When AgInSTe in #24 is calculated with PET-MAD-S 1.6 (machine-learned potential), the average volume per atom is 28.8 A^3/atom. When In₂GaAl₂P₅ in #8 ((001) biaxial strain, ε = -3%) is calculated with MACE-MPA-0 (machine-learned potential), the average volume per atom is 22.3 A^3/atom. We ran GFN1-xTB (tight binding) on L12 trinickel silicide and found that its average volume per atom is 12.7 A^3/atom. We ran DFT (PBEsol) on PdNiAu₂Sn₄ in #164 and found that its average volume per atom is 20.0 A^3/atom. When WHfC₂ in #166 is calculated with DFT (LDA), the average volume per atom is 10.9 A^3/atom. When ZnSiCS in #156 is calculated with DFT (PBEsol), the average volume per atom is 13.8 A^3/atom. When GaAlNP in #8 ((010) biaxial strain, ε = -2%) is calculated with PET-MAD-S 1.6 (machine-learned potential), the average volume per atom is 14.6 A^3/atom. We ran DFT (PBEsol) on cassiterite (tin dioxide) and found that its average volume per atom is 12.2 A^3/atom. Measurements on it find a volume of 11.91 Å³/atom (diffraction). When C15b MgCu₄Sn (+1% uniaxial deformation along [110]) is calculated with DFT (r2SCAN), the average volume per atom is 14.3 A^3/atom. We ran DFT (PBE) on B₃SbP₂ in #9 and found that its average volume per atom is 13.6 A^3/atom. We ran DFT (r2SCAN) on InAl₂ in #63 and found that its average volume per atom is 20.1 A^3/atom. When W in Im-3m is calculated with DFT (PBE), the average volume per atom is 16.0 A^3/atom. Measurements on W (Im-3m) find a volume of 15.85 Å³/atom (298 K, diffraction). We ran PBE+D3(BJ) on InTe (indium monotelluride) in #160 and found that its average volume per atom is 35.2 A^3/atom. Experiment gives InTe (Fm-3m) a volume of 29.22 Å³/atom (diffraction). We ran rev-vdW-DF2 on Ge2Sc2Te5 in R3m and found that its average volume per atom is 28.8 A^3/atom. When HfTi2VSe8 in Pmmm is calculated with DFT (PBE), the average volume per atom is 23.6 A^3/atom. We ran PBE+U on CaCr₃V₄O₁₂ in #2 and found that its average volume per atom is 10.6 A^3/atom. We ran DFT (PBE) on cubic chromium nitride (remark: not the ground state; doubtful) and found that its average volume per atom is 9.0 A^3/atom. In experiments on CrN (Fm-3m), the volume is 8.92 Å³/atom (diffraction). We ran DFT (PBEsol) on Hf₄AuCuAl₆ in #12 ((001) biaxial strain, ε = +0.5%) and found that its average volume per atom is 16.7 A^3/atom. When kesterite Cu₂HgSnS₄ is calculated with DFT (PBE), the average volume per atom is 22.0 A^3/atom. When NbW₃Se₈ in #25 ((010) biaxial strain, ε = -2%) is calculated with GFN1-xTB (tight binding), the average volume per atom is 17.9 A^3/atom. When Ru₂Rh in #63 is calculated with DFT (r2SCAN), the average volume per atom is 13.6 A^3/atom. When BAl2P2As in Imm2 is calculated with DFT (r2SCAN), the average volume per atom is 18.1 A^3/atom. We ran PW91 on BAs in Fm-3m and found that its average volume per atom is 12.6 A^3/atom. In experiments on BAs (F-43m), the volume is 13.63 Å³/atom (diffraction). We ran GFN1-xTB (tight binding) on Nb₂Se₃ in #11 (-2.4% uniaxial deformation along [100]) and found that its average volume per atom is 18.0 A^3/atom. Measurements on unstrained Nb2Se3 (P21/m) find a volume of 20.02 Å³/atom (diffraction). When NaCl-type tin antimonide is calculated with WC, the average volume per atom is 28.2 A^3/atom. Experimentally, SnSb (Fm-3m) has a volume of 28.79 Å³/atom (diffraction). We ran DFT (PBE) on In₃Ga₂AlN₆ in #8 (P = 8 GPa) and found that its average volume per atom is 13.0 A^3/atom. When NbTaN₂ in #187 is calculated with PET-OMAD-S (machine-learned potential), the average volume per atom is 10.4 A^3/atom. We ran DFT (PBE) on SiGe in #51 and found that its average volume per atom is 22.1 A^3/atom. We ran PBE+D3(BJ) on AlSbTe₃ in #160 and found that its average volume per atom is 28.7 A^3/atom. When CaCu5-type lanthanum pentanickel is calculated with LAK (remark: doubtful), the average volume per atom is 15.0 A^3/atom. In experiments on LaNi5 (P6/mmm), the volume is 14.46 Å³/atom (diffraction). We ran PBEsol+U on TiIr₃O₈ in #12 (P = 10 GPa) and found that its average volume per atom is 10.3 A^3/atom. We ran DFT (PBEsol) on TiWN₂ in #156 and found that its average volume per atom is 11.6 A^3/atom.